Within DFT-PBEsol, ordered W0.375Mo0.625N [P-3m1, #164] (-2% equibiaxial strain in (0001)) is found to have a N(E) within ~0.4 eV of EF of 0.371 states/eV per atom, an elastic strain energy of 21.27 meV atom⁻¹ and an average in-plane stress (tensile positive) of -17.00 GPa. Within DFT-PBEsol, orthorhombic La-123 (+2% uniaxial strain parallel to [001]) (remark: doubtful) is found to have a N(E) within ~0.4 eV of EF of 0.334 states/eV per atom and a uniaxial tensile stress (negative in compression) of 2.778 GPa. WGe2SiO8 [Immm] (+2.4% biaxial strain in the (001) plane, other dimensions held) was studied in DFT-PBE, where its N(E) within ~0.4 eV of EF equals 0.230 states/eV per atom, its elastic strain energy equals 16.86 meV atom⁻¹ and its average in-plane stress (tensile positive) equals 10.98 GPa. Within DFT (LDA), ordered AgGaSe0.5S1.5 [P1, #1] (ordered P1 structure with 50% unlike-atom pairs) is found to have a N(E) within ~0.4 eV of EF of 0.193 states/eV per atom. Ta6PtAl [P-4m2] was studied in DFT-PBEsol, where its N(E) within ~0.4 eV of EF equals 0.881 states/eV per atom. VHfN2 [P4/mmm, #123] (ferromagnetic) was studied in DFT (LDA), where its N(E) within ~0.4 eV of EF equals 0.703 states/eV per atom and its spin polarisation near the Fermi level equals 28.50 %. Fe7Co4Ni3 [P4/mmm] (-2.25% uniaxial strain along [001]) was studied in DFT-r2SCAN, where its N(E) within ~0.4 eV of EF equals 0.769 states/eV per atom, its spin polarisation near the Fermi level equals -66.31 % and its maximum spin magnetic moment on a single atom equals 3.041 μ_B. Within DFT-PBE, NbZrSi2O8 [I-4m2] (-3% biaxial strain in the (110) plane) (remark: doubtful) is found to have a N(E) within ~0.4 eV of EF of 0.220 states/eV per atom. Al4HfZrC5 [R3m] was studied in DFT-PBE, where its N(E) within ~0.4 eV of EF equals 0.152 states/eV per atom. barium [P6/mmm, #191] was studied in DFT-PBEsol, where its N(E) within ~0.4 eV of EF equals 1.652 states/eV per atom and its energy relative to bcc equals 171.6 meV atom⁻¹. Within DFT-PBEsol, Ni3CoGe2Si2 [Pmm2, #25] (-2.4% uniaxial strain parallel to [010]) is found to have a N(E) within ~0.4 eV of EF of 0.386 states/eV per atom, an elastic strain energy of 0.521 meV atom⁻¹ and a uniaxial tensile stress (negative in compression) of -0.163 GPa. C14 Mn2Ti (-0.75% equibiaxial strain in (0001)) was studied in DFT-r2SCAN, where its N(E) within ~0.4 eV of EF equals 1.212 states/eV per atom, its elastic strain energy equals 1.588 meV atom⁻¹ and its average in-plane stress (tensile positive) equals -2.787 GPa. Within DFT (LDA), Pb3H5Br [Cmc21] (at 4.5 GPa) is found to have a N(E) within ~0.4 eV of EF of 0.117 states/eV per atom. Co4YB [P6/mmm, #191] (ferromagnetic) was studied in DFT-PBEsol, where its N(E) within ~0.4 eV of EF equals 1.135 states/eV per atom, its spin polarisation near the Fermi level equals -52.86 % and its maximum spin magnetic moment on a single atom equals 1.564 μ_B. Experimentally, Co4YB (P6/mmm) has an ordered moment of 1.6 μB (powder, for Co, neutron diffraction). Ga6SbBi5 [Pmm2, #25] was studied in SCAN, where its N(E) within ~0.4 eV of EF equals 0.110 states/eV per atom. Within DFT-PBE, YOs4P12 [Im-3] (remark: doubtful) is found to have a N(E) within ~0.4 eV of EF of 0.212 states/eV per atom. AuAgSn2 [P3m1] (on the lattice of AuCuSn2) was studied in SCAN, where its N(E) within ~0.4 eV of EF equals 0.297 states/eV per atom. Within PBE+D3(BJ), Al5InN5Sb [P3m1, #156] (+1% equibiaxial strain in (0001)) (remark: doubtful) is found to have a N(E) within ~0.4 eV of EF of 0.135 states/eV per atom. Within DFT-PBEsol, Bi2TiLa3O9 [Cmmm, #65] is found to have a N(E) within ~0.4 eV of EF of 0.642 states/eV per atom. Within DFT-PBE, Pd3Bi2Se2 [C2/m] (+1% biaxial strain in the (010) plane) is found to have a N(E) within ~0.4 eV of EF of 0.340 states/eV per atom, an elastic strain energy of 1.019 meV atom⁻¹ and an average in-plane stress (tensile positive) of 0.724 GPa. WMoAl10 [P312] (+1% uniaxial strain along [1-100]) was studied in revPBE, where its N(E) within ~0.4 eV of EF equals 0.197 states/eV per atom. GaWMg14 [Amm2, #38] was studied in DFT-r2SCAN, where its N(E) within ~0.4 eV of EF equals 0.509 states/eV per atom. Within DFT-PBE, GaVC2 [P3m1] (-1% biaxial strain in the (0001) plane) (remark: doubtful: the average over energy may be far from the value at the Fermi level itself, and can even change the other way) is found to have a N(E) within ~0.4 eV of EF of 0.349 states/eV per atom. Within DFT-PBE, PtMo2ReS8 [P3m1] is found to have a N(E) within ~0.4 eV of EF of 0.432 states/eV per atom and a maximum spin magnetic moment on a single atom of 0.000 μ_B.